{"compound": "RbSbF6", "space_group": "R-3, #148", "system": "(10-10) in-plane biaxial strain of +2.4%", "method": "GW (G0W0@PBEsol)", "calculated bandgap [eV]": 9.5}
{"compound": "ordered Mg0.5Zn0.5O", "space_group": "P3m1, #156", "system": "at 6 GPa", "method": "HSE06@PBE", "calculated bandgap [eV]": 3.7, "experiment": "Mg0.5Zn0.5O (alloy, P63mc): band gap = 4.5 eV (film)"}
{"compound": "In2GaN2As", "space_group": "P3m1, #156", "method": "PBE+D3", "remark": "doubtful: the cell isn't fully relaxed", "calculated bandgap [eV]": 0.0}
{"compound": "Al3PAs2", "space_group": "P3m1", "system": "+1.5% biaxial strain in the (0001) plane", "method": "r2SCAN", "calculated bandgap [eV]": 1.8}
{"compound": "W2F5", "space_group": "C2/c, #15", "method": "rSCAN", "calculated bandgap [eV]": 0.0}
{"compound": "InAlAsSb", "space_group": "P3m1", "system": "on the lattice of InAlPSb", "method": "HSE06", "calculated bandgap [eV]": 0.9}
{"compound": "GeTe", "system": "sheet", "method": "HSE06@PBE", "calculated bandgap [eV]": 0.9}
{"compound": "MoZr2N3", "space_group": "P-3m1, #164", "system": "at the lattice parameters of HfZr2N3", "method": "optB88-vdW", "calculated bandgap [eV]": 0.0}